{"formula": "Al2SeS", "case": "2D form", "xc": "GGA-PBE", "remark": "doubtful", "EA [eV]": 3.99}
{"formula": "Y3Hf3CoHg2", "sg": "Amm2", "case": "-2.4% axial strain along [010] at fixed cross-section", "xc": "r²SCAN", "calculated VBM–CBM gap [eV]": 0.00}
{"formula": "InAlO3", "sg": "R32", "case": "-1.5% axial strain in the [1-100] direction", "xc": "GGA-PBEsol", "a [angstrom]": 5.142, "lattice parameter c [angstrom]": 13.66, "ρ [g/cm3]": 5.983, "average nearest-neighbor distance ⟨dNN⟩ [angstrom]": 1.962, "minimum distance from O to its nearest neighbors [angstrom]": 1.907, "distance from O to its farthest first-shell neighbor [angstrom]": 2.080}
{"formula": "YAl3N4", "sg": "Pm", "case": "lattice parameters set to InAl3N4 values", "xc": "GW (G₀W₀@PBE)", "calculated direct gap Eg,dir [eV]": 4.575}
{"formula": "GaS", "case": "2D form", "xc": "r²SCAN", "remark": "doubtful", "hole conductivity effective mass (directional harmonic mean) [m_0]": 3.539}
{"formula": "Pb2NbTiO6", "sg": "P4/mmm", "case": "(110) plane strained biaxially by +3.6%", "xc": "MS2", "remark": "doubtful: the k-mesh, or the interpolation on it, may be too coarse", "near-Fermi-level density of states (DOS, window half-width ≈ 0.2 eV) [states/eV per atom]": 0.264}
{"formula": "SnGeTe2", "sg": "C2/m", "case": "+0.75% biaxial strain in the (100) plane", "xc": "r²SCAN", "cell volume per atom [Å^3/atom]": 30.0}
{"formula": "Ga5Al3As8", "sg": "P3m1", "case": "P3m1 configuration, 12% heteroatomic pairs", "xc": "PET-MAD-S 1.6 (machine-learned potential)", "formation energy [eV per atom]": -0.50}
{"formula": "ScInN2", "sg": "P4/mmm", "case": "+1.2% axial strain in the [110] direction", "xc": "GW (G₀W₀@PBE)", "calculated VBM–CBM gap [eV]": 0.79}
{"formula": "Hf2Ti3N5", "sg": "R-3m", "case": "-1% biaxial strain in the (0001) plane", "xc": "GGA-PBE", "a [angstrom]": 3.068, "lattice parameter c [angstrom]": 38.02, "ρ [g/cm3]": 9.169, "average nearest-neighbor distance ⟨dNN⟩ [angstrom]": 2.169, "minimum distance from Ti to its nearest neighbors [angstrom]": 2.141, "distance from Ti to its farthest first-shell neighbor [angstrom]": 2.158}
{"formula": "In2SeS", "case": "sheet", "xc": "GGA-PBE", "remark": "doubtful", "ionisation energy [eV]": 6.25}
{"formula": "CdI2", "sg": "R-3m", "xc": "PBE+D3(BJ)", "cell volume per atom [Å^3/atom]": 35.6, "measured": "CdI2 (P3m1): volume = 35.47 Å³/atom (diffraction)"}
{"formula": "Ni2GeSi", "sg": "P21", "case": "-0.5% biaxial strain in the (001) plane", "xc": "GGA-PBEsol", "near-Fermi-level density of states (DOS, window half-width ≈ 0.2 eV) [states/eV per atom]": 0.359, "energy relative to the unstrained structure [meV atom⁻¹]": 0.328, "mean in-plane stress σ∥ (positive = tensile) [GPa]": -0.806}
{"formula": "orthorhombic La2Ti2O7", "sg": "Cmc2_1", "xc": "GGA-PBEsol", "calculated VBM–CBM gap [eV]": 2.81, "measured": "La2Ti2O7 (monoclinic perovskite, P21): band gap = 3.8 eV"}
{"formula": "La2FeAl3", "sg": "R-3m", "xc": "GGA-PBE", "near-Fermi-level density of states (DOS, window half-width ≈ 0.2 eV) [states/eV per atom]": 0.868, "spin polarisation near the Fermi level [%]": -28.40, "largest local magnetic moment (spin contribution) [Bohr magnetons]": 2.427}
{"formula": "In4Ga3As7", "sg": "R3m", "case": "R3m configuration, 43% heteroatomic pairs", "xc": "PET-OMAD-S+D3(BJ) (machine-learned potential)", "energy measured from that of the R3m ordering with an unlike-pair fraction of 29% [meV atom⁻¹]": -0.064}
{"formula": "Al5P3As2", "sg": "R3m", "case": "+1% axial strain in the [0001] direction", "xc": "GGA-PBEsol", "calculated direct gap Eg,dir [eV]": 2.062}
{"formula": "HfNbGe4", "sg": "F222", "xc": "r²SCAN+rVV10", "near-Fermi-level density of states (DOS, window half-width ≈ 0.2 eV) [states/eV per atom]": 0.299}
{"formula": "RbAgO", "sg": "I4/mmm", "case": "I-4 symmetry prior to optimization", "xc": "GGA-PBEsol", "ΔE relative to I4/mmm [meV atom⁻¹]": 0.00}
{"formula": "Ni4GeSi3", "sg": "Pm", "xc": "PET-OMat-S (machine-learned potential)", "modulus of rigidity (Hill average) [GPa]": 58.48, "isotropic Young's modulus in the Voigt–Reuss–Hill (VRH) scheme [GPa]": 155.9}
{"formula": "In3V3N8", "sg": "P-6", "xc": "PET-OMat-S (machine-learned potential)", "cell volume per atom [Å^3/atom]": 15.2}
{"formula": "Ni2InSn", "sg": "Fm-3m", "case": "+1% biaxial strain in the (001) plane", "xc": "SCAN", "near-Fermi-level density of states (DOS, window half-width ≈ 0.2 eV) [states/eV per atom]": 0.325, "average band velocity magnitude at EF [10⁵ m/s]": 8.087}
{"formula": "cubic AlP", "case": "(001) plane strained biaxially by +1.5%", "xc": "r²SCAN", "calculated VBM–CBM gap [eV]": 1.77, "measured": "unstrained AlP (F-43m): band gap = 2.45 eV (300 K, indirect)"}
{"formula": "Sn3Si7", "sg": "I-4m2", "xc": "PET-OMAD-S (machine-learned potential)", "lowest zone-centre optic mode frequency (negative when imaginary) [cm⁻¹]": 35.87}
{"formula": "CdMg3Te4", "sg": "Cm", "xc": "PET-OMat-S (machine-learned potential)", "cell volume per atom [Å^3/atom]": 35.0}
{"formula": "RhCuAl4", "sg": "I422", "xc": "GGA-PBE", "near-Fermi-level density of states (DOS, window half-width ≈ 0.2 eV) [states/eV per atom]": 0.399, "Drude plasma energy ħω_p averaged over directions [eV]": 6.344, "Drude ħω_p (ab-plane component) [eV]": 6.766, "c-axis Drude plasma frequency [eV]": 5.401, "ρ0λ averaged over transport directions [10⁻¹⁶ Ω m²]": 9.749, "ρ0λ within the basal plane [10⁻¹⁶ Ω m²]": 8.828}
{"formula": "TiS2", "sg": "P-3m1", "xc": "PBE+D3(BJ)", "ρ [g/cm3]": 3.462, "average nearest-neighbor distance ⟨dNN⟩ [angstrom]": 2.410, "a [angstrom]": 3.359, "lattice parameter c [angstrom]": 5.498, "average distance from the Ti site to its 6 nearest neighbors [angstrom]": 2.410, "measured": "density = 3.28 g/cm³, a = 3.407, c = 5.696 Å"}
{"formula": "YOI", "sg": "P4/nmm", "xc": "r²SCAN", "hole conductivity effective mass (directional harmonic mean) [m_0]": 0.657}
{"formula": "NbCu", "sg": "P-6m2", "xc": "PET-OMat-S (machine-learned potential)", "elastic constant C11 [GPa]": 156.5, "elastic constant C12 [GPa]": 200.2, "elastic constant C13 [GPa]": 82.21, "elastic constant C33 [GPa]": 239.6, "elastic constant C44 [GPa]": 47.47}
{"formula": "Ta3Nb2VN6", "sg": "P3", "xc": "r²SCAN", "formation energy [eV per atom]": -1.30}
{"formula": "YScSb4", "sg": "Amm2", "xc": "PET-OMat-S (machine-learned potential)", "remark": "without LO-TO splitting", "maximum zone-center phonon frequency (no LO-TO splitting) [cm⁻¹]": 162}
{"formula": "sulvanite-type Cu3TaSe4", "sg": "P-43m", "case": "+1.6% uniaxial strain along [111]", "xc": "r²SCAN+D3(BJ)", "remark": "without LO-TO splitting", "maximum zone-center phonon frequency (no LO-TO splitting) [cm⁻¹]": 281}